DFT results

β-F2Pb / r2SCAN / incompressibility: 77 GPa; vs expt.: bulk modulus = 63 GPa (cubic, 296 K, adiabatic)
Cu2O in Pn-3m, +3% uniaxial strain along [111], other dimensions held / PET-MAD-S 1.6 (machine-learned potential) (remark: without LO-TO splitting) / highest-frequency Γ mode without LO–TO splitting: 630 cm-1; vs expt.: unstrained Cu2O (cuprite, Pn-3m): highest zone-centre phonon = 605 cm⁻¹ (single crystal, infrared reflectance with Kramers-Kronig transformation)
NbTaV2O8 in Pm / PBE / unit-cell edge length a: 4.726 Å / b lattice parameter: 3.035 Å / cell length c: 9.473 Å / volumetric mass density: 6.156 g cm⁻³ / average distance from each atom to its closest neighbor: 1.930 Å / ∠(a, c) of the conventional cell: 90.48 deg
AlCu2InSe4 in P-3m1 / PBE / volume per atom: 24.9 Å3/atom
Pb2ZrTiO6 in P4mm, +1.6% biaxial strain in the (001) plane / PET-OMAD-S+D3(BJ) (machine-learned potential) / strain energy per atom: 4.391 meV atom⁻¹ / mean in-plane normal stress in the tension-positive convention: 3.416 GPa
BaO6Pb2Sr in P4/mmm / SevenNet-l3i5 (machine-learned potential) (remark: without LO-TO splitting) / highest-frequency Γ mode without LO–TO splitting: 577 cm-1
MnCo2NiAl4 in Cmmm, Cmmm order with 71% unlike pairs / PBEsol / net magnetization: 0.11 μB per atom
ilmenite-type MnNiO3 in R-3 / r2SCAN (remark: not the ground state) / net magnetization: 1.00 μB per atom; vs expt.: saturation moment per atom = 0.152 μB (0 K)
S5TaV in I4mm, at 1 GPa / PBE / D(E) averaged from about 0.2 eV below to about 0.2 eV above E_F: 0.582 states/eV per atom
Ag4AlO6V in F222, +3% uniaxial strain along [010] / PBE / strain energy per atom: 1.610 meV atom⁻¹ / uniaxial stress σ (positive in tension): 1.596 GPa
Si2GeSn in Cm, +1% uniaxial strain along [100] / PBEsol / D(E) averaged from about 0.4 eV below to about 0.4 eV above E_F: 0.126 states/eV per atom / strain energy per atom: 0.583 meV atom⁻¹ / uniaxial stress σ (positive in tension): 0.810 GPa
Co2NiCu in P-6m2 / MACE-MPA-0 (machine-learned potential) / lowest Γ-point phonon frequency excluding acoustic modes (imaginary reported as negative): 85.90 cm-1
β-brass (ZnCu) in Pm-3m / r2SCAN / volume per atom: 12.5 Å3/atom; vs expt.: volume = 12.77 Å³/atom (diffraction)
KBiTe2 in R-3m, on the lattice of TlBiTe2 / PBE / elastic stiffness constant C33: 42.34 GPa / elastic stiffness constant C44: 21.53 GPa / Poisson's ratio (Voigt–Reuss–Hill average): 0.276 / speed of sound (longitudinal, polycrystalline): 3.019 km/s / shear sound speed (polycrystalline): 1.678 km/s / Θ_D (elastic): 168.0 K
CN3V4 in Pm-3m, -3.6% uniaxial strain along [001] / LAK / D(E) averaged from about 0.2 eV below to about 0.2 eV above E_F: 0.712 states/eV per atom
AuCu7O4 in P2/m / WC / calculated minimum direct energy gap: 0.327 eV